First-principles data

compound & symmetry & case & experiment & theory & remark & result \\
\hline
Bi$_3$Se$_4$ & - & free-standing 2D crystal & - & DFT-PBEsol & - & calculated band gap 0.00 eV \\
delta-TaN & Fm-3m & - & TaN (P6/mmm): volume = 11.31 Å³/atom (diffraction) & DFT (LDA) & - & V/N 10.4 Å³ per atom \\
monoclinic Hf$_3$N$_6$Ti$_2$W & C2/m & - & - & DFT-r2SCAN & - & ρ 11.65 g/cm³; mean nearest-neighbor separation 2.171 Å; a-axis lattice constant 9.847 Å; cell parameter along the b axis 4.403 Å; length of lattice vector c 6.231 Å; conventional unit cell angle β 108.4 ° \\
orthorhombic BiO$_4$Sb & Cmmm & lattice fixed to that of BiVO$_4$ & - & mBJ & - & calculated band gap 1.69 eV \\
orthorhombic BaHfO$_6$PbZr & Pmmm & -2% axial strain in the [010] direction & - & HSE06@PBE & - & calculated minimum vertical band gap 4.786 eV \\
ScBiAl2O6 & R3 & +3% biaxial strain in the (0001) plane & - & DFT-PBE & doubtful & directionally averaged hole effective mass (harmonic mean) 1.864 m_e \\
AgCuSn & I4mm & at 16 GPa & - & DFT-PBEsol & - & V/N 15.3 Å³ per atom \\
tetragonal Br$_4$Cl$_2$Cs$_2$Sn & I4/mmm & - & - & DFT-PBEsol & - & second-order elastic constant C$_{33}$ 16.92 GPa; second-order elastic constant C$_{44}$ 7.40 GPa; Poisson's ratio from the Hill-averaged bulk and shear moduli 0.263; longitudinal sound speed in the polycrystalline material 2.122 km/s; polycrystalline shear wave velocity 1.204 km/s; θ$_D$ from the mean sound velocity 123.2 K \\
monoclinic PdPt$_3$Si$_4$ & Pm & - & - & DFT-PBE & - & E$_{form}$ -0.61 eV/atom \\
Cd2SnGeO6 & R3 & +1% biaxial strain in the (0001) plane, other dimensions held & - & PBE+D3+SOC & - & average electron effective mass 0.12 m_e \\
rhombohedral ordered In$_{0.5}$Al$_{0.5}$O & R$\bar{3}$m & - & - & PET-OMAD-S (machine-learned potential) & - & V/N 11.7 Å³ per atom \\
tetragonal ordered Rb$_{0.5}$K$_{0.5}$H & P4/mmm & - & - & DFT-r2SCAN & - & calculated minimum vertical band gap 3.253 eV \\
cubic Ba$_2$O$_6$SnTi & Fm$\bar{3}$m & - & - & DFT-r2SCAN & - & ρ 6.635 g/cm³; mean nearest-neighbor separation 2.173 Å; a-axis lattice constant 8.132 Å; smallest separation between any tin atom and another atom 2.081 Å \\
orthorhombic GeO$_6$Si$_2$ & C222 & -0.75% biaxial strain parallel to (001) & - & DFT-PBEsol & - & V/N 14.6 Å³ per atom \\
hexagonal As$_2$Ga$_3$P & P6$_3$mc & - & - & DFT-PBE & - & average electron effective mass 0.04 m_e \\
FeSi-type RuSi & P2$_1$3 & - & band gap = 0.26 eV (electrical transport) & LDA (VWN) & - & calculated band gap 0.23 eV \\